| formula | space group | system | functional | volume [Å³/atom] | expt. |
|---|---|---|---|---|---|
| In2AlP2As | I-4m2 | - | GGA-PBEsol | 24.4 | - |
| ScAgHfS4 | Imma | - | r²SCAN | 21.9 | - |
| zincblende BP | F-43m, No. 216 | uniaxially strained by +2% along [110] | WC | 11.7 | unstrained BP (F-43m): volume 11.77 Å³/atom (diffraction) |
| Zn₂HfSnO₆ | P2₁/c, No. 14 | - | MACE-MPA-0 (machine-learned potential) | 11.5 | - |
| PdPt3Te4 | C2/m | - | PET-MAD-S 1.6 (machine-learned potential) | 21.9 | - |
| AuCu₂Zn | I4/mmm, No. 139 | - | optB88-vdW | 14.1 | - |
| Cs2NaAlBr3F3 | Fmm2 | - | MS0 | 27.9 | - |
| Sr2ZrTiO6 | C2/m | -1.6% biaxial strain in the (001) plane | GGA-PBEsol | 12.5 | - |
| PbCdSeTe | R3m, No. 160 | - | LDA | 26.5 | - |
| PtRhB₂ | I-4m2, No. 119 | under 4.5 GPa | OFR2 | 13.0 | - |
| Mo₃N | R-3c, No. 167 | - | r²SCAN | 13.1 | - |
| As4Se5 | P21/m | at 6 GPa | LDA | 21.3 | - |
| MgSnZn₂O₄ | Pmm2, No. 25 | - | r²SCAN | 13.3 | - |
| Nb₈Ni₃Ru | C2/m, No. 12 | biaxial ε∥ = -3%, (001) plane | PET-OMAD-S (machine-learned potential) | 15.0 | - |
| SbPO₄ | Cmcm, No. 63 | - | GGA-PBEsol | 13.5 | - |
| HgBe₄SSe₄ | R3m, No. 160 | - | HSE12s | 18.5 | - |
| NaKAuP | Ama2, No. 40 | - | GGA-PBEsol | 24.6 | - |
| CoGe₂ | Fm-3m, No. 225 | - | HISS | 14.1 | - |
| CdAl₄P₄Te | R3m, No. 160 | uniaxially strained by +1% along [11-20] | HISS | 22.6 | - |
| SnS₂ | Pbcn, No. 60 | - | HSE | 22.2 | - |
| L12-ordered CoPt₃ | - | - | GGA-PBEsol | 14.0 | volume 14.06 Å³/atom (diffraction) |
| Sc₂CoPt₃Ag₂ | Fmmm, No. 69 | - | PET-OMat-S (machine-learned potential) | 16.1 | - |
| Au₂In₂BiSb | P-4m2, No. 115 | - | LDA | 24.6 | - |
| Ba₂PdPtH₈ | C2/m, No. 12 | - | optB88-vdW | 14.5 | - |